Computed values

compound	symmetry	case	method	remark	result	experiment
orthorhombic Ru₂NiAl₃	Pmmm	+0.75% [100] uniaxial strain	PBEsol	-	density of states within about 0.4 eV of the Fermi level 0.373 states/eV per atom	-
cubic MgLu₂Ta	Fm3̄m	-	MACE-MPA-0 (machine-learned potential)	-	lowest optical phonon at the zone centre (negative if imaginary) 66.07 cm⁻¹	-
monoclinic SnHfSiO₆	P2	+1.5% [010] uniaxial strain	LDA	-	volume 19.6 Å³/atom	-
rhombohedral La₂PbHfO₆	R3̄	under 6 GPa	PBEsol	-	calculated band gap 1.92 eV	-
monoclinic Na₄AuBiS₄	C2/m	-3.6% [010] uniaxial strain	PBEsol	-	density of states within about 0.2 eV of the Fermi level 0.433 states/eV per atom; energy relative to the unstrained cell 6.517 meV/atom; uniaxial stress, positive in tension -2.204 GPa	-
orthorhombic ZnSnPAs	Pmm2	-1% [010] uniaxial strain	PBE	-	lattice constant a 4.124 Å; lattice constant b 4.090 Å; lattice constant c 5.829 Å; density 4.897 g/cm³; mean distance to the nearest neighbour 2.463 Å; shortest distance from As to its first shell of neighbours 2.480 Å	-
tetragonal BaPbHf₂O₆	P4/mmm	-	PBEsol	doubtful	hole mass (harmonic mean over directions) 0.566 m_e	-
rhombohedral ordered Sr₀.₅Ca₀.₅F₂	R3̄m	under biaxial strain of +3% in the (0001) plane, other dimensions fixed	PET-OMAD-S (machine-learned potential)	without LO-TO splitting	top optical phonon 304 cm-1	-
rhombohedral ordered In₀.₄Ga₀.₆As	R3m	-	PW91	-	volume 26.5 Å³/atom	-
trigonal Cd₂HgS₂Se	P3m1	-	LDA	-	volume 25.1 Å³/atom	-
Sc₂Sn₂S₅	-	nanosheet	HSE06	-	ionization energy 5.85 eV	-
trigonal ZnSiN₂	P3m1	-	WC	-	mean electron mass 0.21 m_e	-
monoclinic Ge₄SSe₂Te	Pm	-	SevenNet-0 (machine-learned potential)	doubtful: it includes the strain energy of another functional's geometry	energy of formation -0.19 eV/atom	-
orthorhombic RuNiGeSi	Pmn2₁	-1% [100] uniaxial strain	r2SCAN	-	volume 13.3 Å³/atom	-
matlockite-type SrFBr	-	under +1.8% shear between [001] and [110]	PBEsol	-	lowest optical phonon at the zone centre (negative if imaginary) 90.59 cm⁻¹; mean electronic relative permittivity 3.330; long-wavelength refractive index (mean over directions) 1.825	unstrained SrFBr (P4/nmm): refractive index 1.711 (powder, at 589 nm, along c, grain immersion in white light)
orthorhombic GePb₈C	Imm2	-	r2SCAN	-	density of states within about 0.2 eV of the Fermi level 0.380 states/eV per atom	-
MoSTe	R3m	+2% uniaxial strain along [1-100]	optB88-vdW	-	lowest optical phonon at the zone centre (negative if imaginary) 150.2 cm⁻¹	-
Ni2AuSn	Cmcm	-2.4% uniaxial strain along [100]	PBEsol	-	longest distance from Sn to its first shell of neighbours 2.970 Å; mean transverse strain 1.148 %	-
cubic TiO₂	Fm3̄m	lattice parameters set to ZrO₂ values	MS2	-	mean electron mass 1.11 m_e	unstrained TiO2 (anatase, I41/amd): electron mass 1 m_e (single crystal)
rhombohedral LiScS₂	R3̄m	-1% biaxial strain parallel to (0001)	PBEsol	without LO-TO splitting	top optical phonon 372 cm-1	-
alpha-Co	P6₃/mmc	-1.2% biaxial strain parallel to (0001)	PET-OMat-S (machine-learned potential)	without LO-TO splitting	top optical phonon 268 cm-1	-
hexagonal AcBr₃	P6₃/m	-	PBEsol	-	mean electron mass 0.76 m_e	-
RuB4	Pnnm	-	PBE	-	volume 8.2 Å³/atom	-
tetragonal CaFeF₄	I4/mcm	-	PBE	-	largest spin moment on one atom 3.845 μB	-